First-principles data

crystal  symmetry  case  theory  remark  result  lab value
zirconium niobium tin antimonide Zr3Nb3SnSb  R3  -  PBEsol  -  average volume per atom 19.7 Å^3/atom  -
palladium cobalt iridium germanide PdCo2IrGe2  P-6m2  -  LDA  -  computed bandgap energy 0.00 eV  -
L12-ordered Au3Cu  -  under biaxial strain of +0.5% in the (001) plane  PBE  without LO-TO splitting  top zone-centre optical mode 151 cm-1  -
titanium oxide TiO2  Pnma  -  PBEsol  -  harmonic mean of the directional hole effective masses 2.974 mₑ  TiO2 (anatase, I41/amd): hole mass 0.8 m_e (298 K)
aluminum indium phosphide Al3InP4  Amm2  Ima2-ordered  GFN1-xTB (tight binding)  -  configurational energy (P-43m ordering taken as zero) 3.863 meV/atom  -
potassium phosphide K3P  P63/mmc  -  PET-OMAD-S (machine-learned potential)  -  VRH shear modulus G 6.51 GPa; Young's modulus E in the Hill approximation 16.94 GPa; elastic stiffness constant C11 24.04 GPa; elastic stiffness constant C12 13.32 GPa; elastic stiffness constant C13 4.99 GPa; elastic stiffness constant C33 33.02 GPa  -
GeSi2O6  C2  -  GW (G₀W₀@PBEsol)  -  computed direct band gap 8.023 eV  -
barium cobalt tantalum oxide Ba2CoTaO6  P4/mmm  -  PBE  -  average volume per atom 13.6 Å^3/atom  -
WMoTe4  P-6m2  at 3 GPa  rev-vdW-DF2  without LO-TO splitting  top zone-centre optical mode 288 cm-1  -
BiSbTe3  R3m  -  PBE+D3(BJ)  -  average volume per atom 32.6 Å^3/atom  -
sodium oxide Na2O  Pn-3m  -  PBE  doubtful  lowest optical phonon frequency at Γ (imaginary shown as negative) 34.03 cm-1  -
Pt2Pd2GeSi3  Pm  -  PET-OMat-S (machine-learned potential)  -  average volume per atom 15.6 Å^3/atom  -
sodium iron oxide NaFe2O3  P-3m1  uniaxial strain ε = +1.5% along [1-100]  r2SCAN  not the ground state  magnetic moment per atom 1.50 Bohr magnetons per atom  -
Mg2ZrTiO6  I4/m  -  MACE-MPA-0 (machine-learned potential)  -  formation energy from the elements -2.83 eV/atom  -
GeSi5C6  P3m1  lattice fixed to that of SnSi5C6  GFN1-xTB (tight binding)  -  harmonic mean of the directional hole effective masses 0.949 mₑ  -
intermetallic NbMnCoAl  F-43m  -  LDA  -  lowest optical phonon frequency at Γ (imaginary shown as negative) 225.4 cm-1  -
wurtzite GaP  P63mc  uniaxial strain ε = +0.8% along [11-20]  GW (G₀W₀@LDA)  -  computed bandgap energy 2.01 eV  GaP (P63mc): band gap 2.19 eV (nanostructure, film, 10 K, photoluminescence excitation)
MgSiPAs  R3m  under biaxial strain of -1.5% in the (0001) plane  LAK  -  average volume per atom 22.3 Å^3/atom  -
In2TeS  Fmmm  -  r2SCAN  doubtful: the gap is so narrow that the bands may be inverted  electron band mass 0.55 mₑ  -
H4CaMgO4  C2/m  -  HSE06@PBE  -  computed direct band gap 5.914 eV  -
gallium indium oxide GaInO3  R32  -  r2SCAN  doubtful  harmonic mean of the directional hole effective masses 2.528 mₑ  -
rutile FeF2  P42/mnm  -  PBE+U  not the ground state  magnetic moment per atom 1.33 Bohr magnetons per atom  FeF2 (amorphous): saturation moment per atom 1.3 μB (film, approximate; saturated at high field, below 21 K, magnetization)
L12 Ni3Si  -  -  r2SCAN+rVV10  -  bulk modulus B0 242 GPa  -
gallium aluminum nitride Ga2AlN3  P63mc  -  HSE06  -  computed direct band gap 3.857 eV  Ga2AlN3 (alloy, P63mc): band gap 4.09 eV (film, photoluminescence peak)